Computed values

Task: estimate the DFT (PBEsol) result for InBi in P4/nmm.
Answer: incompressibility 43 GPa

Task: estimate the r2SCAN meta-GGA result for Zn2MgAl2 in I4/mmm.
Answer: mean atomic volume 17.5 Å^3/atom

Task: estimate the MACE-MPA-0 (machine-learned potential) result for Ag2In2TeSe3 in C2 (remark: without LO-TO splitting).
Answer: highest phonon wavenumber at q = 0 (without LO–TO splitting) 185 cm-1

Task: estimate the PET-OMAD-S (machine-learned potential) result for CdSiP2 in I-42d.
Answer: VRH shear modulus G 37.85 GPa, modulus of elasticity (Hill average) 98.29 GPa, C11 120.5 GPa, C12 64.46 GPa, C13 64.90 GPa and C33 104.5 GPa

Task: estimate the PBEsol+D4 result for NaBrCl2 in P6_3/mmc.
Answer: effective mass of electrons 0.61 m_0

Q: What does RS-DDH give for KTO in R-3?
A: The calculated band-gap energy is 7.30 eV.
In the lab, KTaO3 (perovskite) shows a band gap of 3.5 eV (indirect).

Q: What does PBEsol+DMFT give for TaRh2Al in P4/mmm?
A: The maximum long-time d-shell magnetic moment in the paramagnetic phase is 0.000 μB, the max. d-shell μ_inst is 1.186 μB and the quasiparticle mass renormalisation is 1.039.

Q: What does HSE06 hybrid DFT give for L12 MnPt3 in Pm-3m ((111)-plane biaxial strain: -1%)?
A: The D(E) averaged from about 0.2 eV below to about 0.2 eV above EF is 0.449 states/eV per atom, the spin polarisation of the electronic states near the Fermi level is 18.60 % and the largest local magnetic moment (spin contribution) is 4.248 μB.
In the lab, unstrained MnPt3 (Pm-3m) shows an ordered moment of 3.6 μB (for Mn, 77 K, neutron diffraction with magnetization).

Q: What does PET-OMAD-S+D3(BJ) (machine-learned potential) give for HfZr2S6 in P-31m?
A: The ΔE_mix vs. P-3m1 HfS2 and P-3m1 ZrS2 is 0.425 meV per atom.

Q: What does LAK give for orthorhombic cesium lead bromide in Pnma (-1.6% strain applied along the [010] axis)?
A: The calculated smallest direct gap is 3.596 eV.

Q: What does r2SCAN+SOC give for Na3Ir3Se5S in Cm?
A: The mean atomic volume is 20.1 Å^3/atom.

Task: estimate the mBEEF result for Pb3Ta2O8 in R-3m (remark: doubtful: it includes the strain energy of another functional's geometry).
Answer: formation energy -2.16 eV/atom